[SevenNet-0 (machine-learned potential)] orthorhombic TiVO4 (Pmc21), under biaxial strain of +1.5% in the (001) plane, other dimensions fixed: strain-induced change in total energy = 4.277 meV per atom, average in-plane stress (σ_xx + σ_yy)/2 (tensile > 0) = 2.725 GPa
[r²SCAN] rhombohedral Ti3VCrN5 (R3m), +2% (0001) biaxial strain: average DOS within approximately ±0.2 eV of the Fermi level = 0.486 states/eV per atom, degree of spin polarisation around E_F = 23.76 %, max. atomic spin moment m_s = 2.429 Bohr magnetons
[PET-OMat-S (machine-learned potential)] monoclinic Li2CoCrO4 (C2/m): cell volume per atom = 8.7 Å3/atom
[GGA-PBEsol] monoclinic C2H4O2SSe (Pc): directionally averaged hole effective mass (harmonic mean) = 1.658 m0
[GGA-PBEsol] monoclinic Hg3SeTe2 (C2): cell volume per atom = 28.4 Å3/atom
[HSE] trigonal Cd5HgS5Te (P3m1): calculated E_g^dir = 0.403 eV
[HSE] cubic Co7Ge (Fm-3m): net magnetic moment μ = 1.46 μB/atom
[HSE] tetragonal HfTiZr4Si4 (P4/m), -1% (001) biaxial strain: calculated energy gap = 0.00 eV
[HSE] La4CuPdSn8 (Cm) (remark: doubtful: it includes the strain energy of another functional's geometry): ΔH_f = -0.78 eV atom⁻¹
[PET-OMat-S (machine-learned potential)] tetragonal Pt4Al (I4/m) (remark: without LO-TO splitting): highest optical phonon frequency at Γ = 222 1/cm
[r²SCAN] tetragonal YbNi2Ge2 (I4/mmm), +3% [001] uniaxial strain: uniaxial stress (tension positive) = 2.997 GPa
[r²SCAN] rhombohedral Ag3Au3O4 (R-3m), +2.4% [0001] uniaxial strain: unit-cell parameter a = 6.525 Å, c-axis lattice parameter = 13.64 Å, crystal density = 9.690 g/cc, average nearest-neighbor distance = 2.022 Å, d_min(Ag–first shell) = 2.026 Å, largest Ag–ligand distance in the first coordination shell = 2.026 Å
[MACE-MPA-0 (machine-learned potential)] tetragonal ordered Cd0.25Zn0.75O (P-4m2): G_VRH = 32.33 GPa, E_Hill = 88.67 GPa, elastic modulus C11 = 176.4 GPa, elastic modulus C12 = 63.81 GPa, elastic modulus C13 = 103.2 GPa, elastic modulus C33 = 139.5 GPa
[PET-OMAD-S (machine-learned potential)] rhombohedral In2Ga2PSb3 (R3m): cell volume per atom = 29.2 Å3/atom
[HSE06+D3(BJ)] orthorhombic C10H6N4O4 (Fmmm), pressure: 1 GPa: cell volume per atom = 9.2 Å3/atom; vs measured: C10H6N4O4 (Fmmm) at ambient pressure: volume = 9.86 Å³/atom (293 K, diffraction)
[SevenNet-0 (machine-learned potential)] BaCu2O2 (I41/amd), +2% uniaxial strain along [100]: cell volume per atom = 17.1 Å3/atom; vs measured: unstrained BaCu2O2 (I41/amd): volume = 16.48 Å³/atom (diffraction)
[GGA-PBEsol] monoclinic Hf2N2O (C2/m): conduction-band effective mass = 1.35 m0
[HSE] Sn2SSe3 (Pmn21): calculated energy gap = 1.26 eV
[r²SCAN] rhombohedral TaMo2C2 (R-3m): ΔH_f = -0.33 eV atom⁻¹
[HLE17] trigonal TiVSn2S8 (P-3m1), -1.2% (0001) biaxial strain: net magnetic moment μ = 0.08 μB/atom
[OFR2] SbBi3 (Im-3m) (remark: doubtful): average v_F = 9.913 10⁵ m/s
[GGA-PBEsol] trigonal Eu2MnH6 (P-3m1): average DOS within approximately ±0.2 eV of the Fermi level = 1.558 states/eV per atom, degree of spin polarisation around E_F = 91.34 %, G_VRH = 39.93 GPa, E_Hill = 99.50 GPa, elastic modulus C11 = 137.7 GPa, elastic modulus C12 = 35.38 GPa
[r²SCAN] cubic SnTe2 (tin ditelluride) (Pa-3), -3% (111) biaxial strain: unit-cell parameter a = 7.571 Å, crystal density = 5.744 g/cc, average nearest-neighbor distance = 2.904 Å, d_min(Sn–first shell) = 3.142 Å, largest Sn–ligand distance in the first coordination shell = 3.220 Å, strain perpendicular to the (111) plane = 4.634 %
[GGA-PBEsol] LiLuS2 (R-3m): cell volume per atom = 18.7 Å3/atom